Computed values

B1 GaP by PET-OMAD-S (machine-learned potential) => ΔE relative to the ZB phase 340.6 meV/atom
ScAgCsFrCl6 (F-43m, #216) by DFT-PBEsol => V/N 27.7 Å^3/atom
Hg2Mg2Te3Se (Fmm2, #42) by mBJ => electron band mass 0.15 m₀
Ni3Fe6SiGe2 (Imm2, #44) by vdW-DF2 => density of states within about 0.4 eV of the Fermi energy 0.723 states/eV per atom, spin polarization around the Fermi energy -39.62 %, highest spin magnetic moment among all atomic sites 2.706 μB
Ga2InBAs2P2 (Cm, #8) by PET-OMat-S (machine-learned potential) => polycrystalline longitudinal sound velocity 5.210 km s⁻¹, transverse sound velocity vt of the polycrystalline aggregate 3.009 km s⁻¹, Debye temperature from elastic wave velocities 360.6 K
NiTe (R-3m, #166), uniaxial strain ∥ [1-100]: -2% by HSE06+D3(BJ) => density of states within about 0.2 eV of the Fermi energy 0.467 states/eV per atom, average electron speed at the Fermi level 7.275 10⁵ m/s, strain-induced change in total energy 0.659 meV/atom, σ (uniaxial, tension positive) -0.901 GPa
Cu6MoTi2 (P6/mmm, #191) by LDA (VWN) => calculated bandgap 0.00 eV
SnHf3 (Pm-3m, #221) by rSCAN => average electron speed at the Fermi level 3.292 10⁵ m/s
H6O2ICl (R3m, #160) by DFT (LDA) (remark: doubtful: it relaxed to a cell whose proportions differ from the given one's by over 8%) => stiffness matrix element C33 13.02 GPa, stiffness matrix element C44 10.02 GPa, max. Γ phonon freq. (computed cell) 2847 cm-1, enthalpy of mixing ΔH_mix from the R3m end members H3OI and H3OCl 7.722 meV/atom, νH 0.286
SnInAs (F-43m, #216) by DFT (r2SCAN) => crystallographic density Dx 5.949 g cm⁻³, average nearest-neighbour interatomic distance 3.035 angstrom, unit-cell edge length a 7.010 angstrom, mean bond length between the As site and its 4 nearest neighbours 3.035 angstrom
Al4GaInPd4 (C2/m, #12), uniaxial strain ∥ [001]: -2% by DFT-PBEsol => minimum optical phonon frequency ω_min at the Γ point (imaginary modes negative) 58.17 cm-1
CuC2N3 (Cmcm, #63), +2% biaxial strain parallel to (001) by HSE06+D3 => calculated min. direct gap 4.196 eV
CuIrLaCa (Amm2, #38) by DFT-PBEsol => νH 0.310, polycrystalline longitudinal sound velocity 3.641 km s⁻¹, transverse sound velocity vt of the polycrystalline aggregate 1.912 km s⁻¹, Debye temperature from elastic wave velocities 224.9 K
RuLaBa2O6 (R-3, #148), uniaxial strain ∥ [11-20]: +2% by PBEsol+SOC (remark: not the ground state) => highest spin magnetic moment among all atomic sites 1.925 μB, maximum absolute local orbital moment 0.032 μB; vs measured: unstrained RuLaBa2O6 (P-1): ordered moment 1.96 μB (powder, for Ru, neutron diffraction)
Li2BaSrAs2 (P-3m1) by DFT (r2SCAN) => formation enthalpy -1.21 eV per atom
w-BN (P63mc, #186), uniaxial strain ∥ [11-20]: -4.5% by AM05 => calculated min. direct gap 7.654 eV; vs measured: BN (hexagonal (layered), P63/mmc): smallest direct gap 6.42 eV (film, 300 K, photocurrent excitation spectroscopy)
BaSrCdB2O6 (Cm) by evGW0@r2SCAN => calculated bandgap 5.66 eV
AgPdZn3 (C2/c, #15), pressurized to 7.5 GPa by DFT (r2SCAN) => unit-cell edge length a 4.554 angstrom, lattice parameter b 13.79 angstrom, unit-cell parameter c 4.651 angstrom, crystallographic density Dx 9.799 g cm⁻³, average nearest-neighbour interatomic distance 2.610 angstrom, distance from zinc to the closest atom in its first coordination shell 2.584 angstrom
Zr4CO3 (Pm-3m, #221) by MS2 => density of states within about 0.4 eV of the Fermi energy 0.417 states/eV per atom
BaSeBr (Immm, #71) by DFT-PBEsol => formation enthalpy -1.89 eV per atom
BaSrGeSe4 (Pm) by DFT-PBEsol => formation enthalpy -1.32 eV per atom
IrLa2Ca (R3m, #160) by SOGGA => V/N 35.3 Å^3/atom
GaIn3TeS3 (Pm, #6), +1% biaxial strain parallel to (001) by DFT (r2SCAN) => V/N 26.6 Å^3/atom
ScCsS2O8 (P-3m1, #164) by DFT (LDA) => calculated min. direct gap 4.273 eV